DFT results

- SrBiF6 (space group R-3m, no. 166), at 8 GPa: PET-OMat-S (machine-learned potential) mean atomic volume 14 Å3/atom
- InGaSe3 (space group R3m): BEEF-vdW density of states within about 0.2 eV of the Fermi energy 0.255 states/eV per atom
- Ti3ZrC3 (space group Cmcm, no. 63): r²SCAN formation enthalpy -0.9 eV atom⁻¹
- Co3PtAl4 (space group Pmmm): r²SCAN volumetric mass density 8.217 g/cc, mean distance to the closest neighbouring atom 2.472 Å, unit-cell edge length a 3.066 Å, unit-cell edge length b 3.983 Å, lattice constant c 7.939 Å, mean distance between the Co site and its first-shell neighbors 2.630 Å
- C10H8Cl2F2N2Pt (space group P-1), at 1.5 GPa: DFT-LDA CBM effective mass 1.86 mₑ
- CrMnPt6 (space group P4/mmm, no. 123): TPSS net spin moment 0.9 μB per atom
- ZnGa3 (space group P4/mmm, no. 123), +1% uniaxial strain along [110]: rMGGAC (remark: doubtful: the run may have ended in a false, metastable or unconverged electronic or spin state) density of states within about 0.2 eV of the Fermi energy 0.358 states/eV per atom, mean Fermi speed 13.13 10⁵ m/s
- Cd3STe2 (space group Imm2, no. 44): r²SCAN Debye temperature from elastic constants 176.2 K
- Cd3Sn2Se2Te3 (space group C2/m, no. 12): GGA-PBEsol (remark: without LO-TO splitting) maximum zone-center phonon frequency (no LO-TO splitting) 151 cm^-1
- PbCd4Se5 (space group I4/mmm, no. 139): r²SCAN density of states within about 0.2 eV of the Fermi energy 0.076 states/eV per atom
- BaLaFe4O7 (space group I-4): r²SCAN mean atomic volume 14 Å3/atom
- CoPd2 (space group Cmcm, no. 63), spins up-up-down-down: DFT-LDA theoretical bandgap 0.0 eV
- Cr2Ni2AgAu3 (space group Fmmm, no. 69): MACE-MPA-0 (machine-learned potential) min. optical phonon freq. at Γ (imag. as negative) 30.35 cm^-1
- Sn2Ge2Si3 (space group R3m, no. 160), +1.6% biaxial strain in the (0001) plane: SCAN mean atomic volume 25 Å3/atom
- MnPdSb4 (space group P2/m, no. 10), spins parallel: WC density of states within about 0.4 eV of the Fermi energy 0.475 states/eV per atom, spin polarization near E_F -30.04 %, maximum local spin moment 1.507 μB
- TiPtGe2 (space group Pmc21, no. 26), -1.5% uniaxial strain along [010]: GGA-PBEsol mean atomic volume 16 Å3/atom
- Pt5Al7 (space group Amm2, no. 38): r²SCAN formation enthalpy -0.8 eV atom⁻¹
- In4N3P (space group Pm, no. 6): MS0 mean atomic volume 18 Å3/atom
- La2Mn2CGa2 (space group C2/m): PET-OMat-S (machine-learned potential) formation enthalpy -0.3 eV atom⁻¹
- Ta3Ag (space group Pm-3n, no. 223): OFR2 mean atomic volume 17 Å3/atom
- MgCd3Zn2O6 (space group Cm, no. 8): SCAN+rVV10 theoretical bandgap 0.7 eV
- TeP2 (space group P-3m1, no. 164), at 1 GPa: r2SCAN+D3(BJ) mean atomic volume 20 Å3/atom
- GeSiC (space group I-4m2, no. 119), +3% biaxial strain in the (001) plane: r²SCAN ⟨σ_∥⟩ (tension positive) 7.519 GPa
- Ta3TiRh4Cu16 (space group P-43m): BEEF-vdW density of states within about 0.4 eV of the Fermi energy 0.474 states/eV per atom
- PtSbSe (space group Pmn21): r²SCAN (remark: without LO-TO splitting) maximum zone-center phonon frequency (no LO-TO splitting) 209 cm^-1
- SrWO4 (space group I41/amd): GGA-PBEsol arithmetic mean of the Voigt and Reuss shear moduli 22.18 GPa, Hill-averaged Young's modulus 59.92 GPa, elastic constant C11 128.2 GPa, elastic constant C12 25.28 GPa, elastic constant C13 38.45 GPa
- NaHgTe (space group C2/m, no. 12): GGA-PBEsol formation enthalpy -0.4 eV atom⁻¹
- NiMn2S4 (space group C2/m): HSE (remark: not the ground state) density of states within about 0.2 eV of the Fermi energy 0.354 states/eV per atom, spin polarization near E_F -14.95 %, maximum local spin moment 3.331 μB
- InAlPAs (space group P3m1, no. 156), +1.5% uniaxial strain along [1-100]: M11 theoretical bandgap 5.6 eV
- AlB2-type TiB2: TM theoretical bandgap 0.0 eV; vs lab value: band gap 0 eV (a metal, no gap)
- Mn2CoIn (space group F-43m, no. 216), +3.6% biaxial strain in the (001) plane: GGA-PBEsol (remark: doubtful) net spin moment 0.4 μB per atom; vs lab value: unstrained Mn2CoIn (F-43m): saturation moment per atom 0.475 μB (polycrystal, 5 K, SQUID)
- CsVSe2 (space group C2/c), spins ferromagnetic: DFT-LDA density of states within about 0.4 eV of the Fermi energy 0.605 states/eV per atom, spin polarization near E_F -9.37 %, maximum local spin moment 0.453 μB